First-principles data

formula, symmetry, case, functional, remark, result, experiment
Al2TeSe, -, freestanding sheet, PBE0@PBE, doubtful, ionization potential 5.9 eV, -
orthorhombic FeNiB2, Pmn2_1, -, DFT (PBE), doubtful, DOS near E_F (about ±0.2 eV) 0.381 states/eV per atom, -
trigonal InGaN2, P3m1, "(11-20) slab, 10.1 Å film", DFT (PBEsol), -, calculated bandgap energy 0.8 eV, "In0.5Ga0.5N (alloy, wurtzite, P63mc): band gap 1.75 eV (film, 295 K, optical absorption)"
MoRu, Pm-3m, "(110) surface, 11.0 Å film", DFT (PBEsol), doubtful: it includes the strain energy of another functional's geometry, specific surface energy 2.0 J/m2, -